First-principles data

## WNbLiO₆ in No. 146
HSE06 results
remark: without LO-TO splitting
highest phonon wavenumber at q = 0 (without LO–TO splitting): 1005 cm⁻¹

## BaBeF4 in I41/amd
r2SCAN+rVV10 results
remark: without LO-TO splitting
highest phonon wavenumber at q = 0 (without LO–TO splitting): 820 cm⁻¹

## CuGaSi2As4 in I-4
r2SCAN+rVV10 results
remark: without LO-TO splitting
highest phonon wavenumber at q = 0 (without LO–TO splitting): 401 cm⁻¹

## NaSH in P63mc
r2SCAN+rVV10 results
remark: without LO-TO splitting
highest phonon wavenumber at q = 0 (without LO–TO splitting): 2680 cm⁻¹

## TlRbI₄ in No. 107
r2SCAN results
remark: without LO-TO splitting
highest phonon wavenumber at q = 0 (without LO–TO splitting): 159 cm⁻¹

## LiSrCO₃F in No. 174
r2SCAN results
remark: without LO-TO splitting
highest phonon wavenumber at q = 0 (without LO–TO splitting): 1453 cm⁻¹

## TiCa₂O₄ in No. 14
r2SCAN results
remark: without LO-TO splitting
highest phonon wavenumber at q = 0 (without LO–TO splitting): 827 cm⁻¹

## barium metaniobate in No. 75
r2SCAN results
remark: without LO-TO splitting
highest phonon wavenumber at q = 0 (without LO–TO splitting): 919 cm⁻¹

## layered lithium cobalt oxide in No. 166
r2SCAN results
remark: without LO-TO splitting
highest phonon wavenumber at q = 0 (without LO–TO splitting): 609 cm⁻¹
experiment: highest zone-centre phonon 594 cm⁻¹ (powder, Raman mapping)

## Ac₂AlYO₆ in No. 225
r2SCAN results
remark: without LO-TO splitting
highest phonon wavenumber at q = 0 (without LO–TO splitting): 774 cm⁻¹

## PbCdF6 in R-3
r2SCAN results
remark: without LO-TO splitting
highest phonon wavenumber at q = 0 (without LO–TO splitting): 537 cm⁻¹

## lithium metatitanate in No. 59
HSE06 results
remark: without LO-TO splitting
highest phonon wavenumber at q = 0 (without LO–TO splitting): 721 cm⁻¹

## W₂Ba₃O₉ in No. 167
r2SCAN results
remark: without LO-TO splitting
highest phonon wavenumber at q = 0 (without LO–TO splitting): 866 cm⁻¹

## K₂TeSe₂ in No. 36
r2SCAN results
remark: without LO-TO splitting
highest phonon wavenumber at q = 0 (without LO–TO splitting): 215 cm⁻¹

## Al₂Be₇S₁₀ in No. 5
r2SCAN results
remark: without LO-TO splitting
highest phonon wavenumber at q = 0 (without LO–TO splitting): 647 cm⁻¹

## MgTaO(PO4)F2 in Cmce
r2SCAN results
remark: without LO-TO splitting
highest phonon wavenumber at q = 0 (without LO–TO splitting): 1141 cm⁻¹

## SnZrCs₂Te₄ in No. 15
r2SCAN+rVV10 results
remark: without LO-TO splitting
highest phonon wavenumber at q = 0 (without LO–TO splitting): 188 cm⁻¹

## CsBeP in C2/m
r2SCAN results
remark: without LO-TO splitting
highest phonon wavenumber at q = 0 (without LO–TO splitting): 679 cm⁻¹

## hafnium oxydifluoride in No. 123
r2SCAN results
remark: without LO-TO splitting
highest phonon wavenumber at q = 0 (without LO–TO splitting): 527 cm⁻¹

## GaGeSiP in No. 160
HSE06 results
remark: without LO-TO splitting
highest phonon wavenumber at q = 0 (without LO–TO splitting): 479 cm⁻¹

## BiRbCl₂F₂ in No. 11
r2SCAN+rVV10 results
remark: without LO-TO splitting
highest phonon wavenumber at q = 0 (without LO–TO splitting): 487 cm⁻¹

## Mg3Sb2 in P-3m1
r2SCAN results
remark: without LO-TO splitting
highest phonon wavenumber at q = 0 (without LO–TO splitting): 251 cm⁻¹

## VBi₂KO₆ in No. 146
r2SCAN results
remark: without LO-TO splitting
highest phonon wavenumber at q = 0 (without LO–TO splitting): 754 cm⁻¹

## ZrPbBa₂O₆ in No. 125
r2SCAN results
remark: without LO-TO splitting
highest phonon wavenumber at q = 0 (without LO–TO splitting): 776 cm⁻¹

## ScAg₂LuO₄ in No. 10
r2SCAN results
remark: without LO-TO splitting
highest phonon wavenumber at q = 0 (without LO–TO splitting): 630 cm⁻¹

## Al2O3 in Pbcn
PBEsol results
remark: without LO-TO splitting
highest phonon wavenumber at q = 0 (without LO–TO splitting): 786 cm⁻¹
experiment: Al2O3 (corundum, R-3c): highest zone-centre phonon 751 cm⁻¹ (ceramic, Raman backscattering)

## CaPO3F in P21/m
r2SCAN results
remark: without LO-TO splitting
highest phonon wavenumber at q = 0 (without LO–TO splitting): 1194 cm⁻¹

## molybdenum diselenide in No. 157
r2SCAN+rVV10 results
remark: without LO-TO splitting
highest phonon wavenumber at q = 0 (without LO–TO splitting): 341 cm⁻¹
experiment: MoSe2 (2H, P63/mmc): highest zone-centre phonon 353 cm⁻¹ (few layers, film, 2 layers, 300 K, confocal Raman)

## NbTiLuO₆ in No. 146
r2SCAN results
remark: without LO-TO splitting
highest phonon wavenumber at q = 0 (without LO–TO splitting): 826 cm⁻¹

## KBaP in Pnma
r2SCAN+rVV10 results
remark: without LO-TO splitting
highest phonon wavenumber at q = 0 (without LO–TO splitting): 234 cm⁻¹

## VTaCdO₆ in No. 8
r2SCAN+rVV10 results
remark: without LO-TO splitting
highest phonon wavenumber at q = 0 (without LO–TO splitting): 889 cm⁻¹

## BePbO₂ in No. 20
r2SCAN results
remark: without LO-TO splitting
highest phonon wavenumber at q = 0 (without LO–TO splitting): 923 cm⁻¹